Simulation summary

## B3 SrS
r²SCANh results
volume: 36.9 Å³ per atom
expt.: SrS (Fm-3m): volume = 27.27 Å³/atom (diffraction)